DFT results

Formula, Space group, Case, Functional, Result, expt.
orthorhombic ordered Mg0.5Cd0.25Hg0.25S0.5Se0.5, #25, "biaxial ε_∥ = +3%, (010) plane", DFT (PBEsol), energy difference ΔE with respect to the unstrained lattice 11.67 meV/atom; mean in-plane normal stress in the tension-positive convention 2.462 GPa, -
tetragonal manganese tungsten silicide MnW5Si2, #115, -, r2SCAN meta-GGA, bulk modulus B_0 292 GPa, -
trigonal ordered Cd0.5Zn0.5Se0.5Te0.5, #156, -, HSE06 hybrid DFT, a-axis length 4.331 Å; cell length c 14.28 Å; mass density 5.501 g/cm³; mean NN distance 2.593 Å; minimum first-shell distance around Se 2.467 Å; longest Se–neighbour distance in the first coordination sphere 2.658 Å, -
MgZn4Se2STe2, Cm, -, r2SCAN meta-GGA, calculated energy gap 1.73 eV, -
tetragonal hafnium tantalum vanadium carbide Hf2TaVC4, #139, -, PET-OMat-S (machine-learned potential), bulk modulus B_0 252 GPa, -
rhombohedral sodium tin phosphide NaSnP, #160, -, DFT (PBEsol), elastic stiffness c13 12.49 GPa; elastic stiffness c33 49.62 GPa; elastic stiffness c44 3.81 GPa; ν (Hill average) 0.319, -
KTaO3, Pm-3m, "+1.5% biaxial strain in the (110) plane, other dimensions held", r2SCAN meta-GGA, calculated E_g (direct) 3.109 eV, "unstrained KTaO3 (Pm-3m): smallest direct gap = 4.15 eV (295 K, spectroscopic ellipsometry)"
Sn3Se2Te, C2/c, -, r2SCAN meta-GGA, mean atomic volume 28.9 Å³/atom, -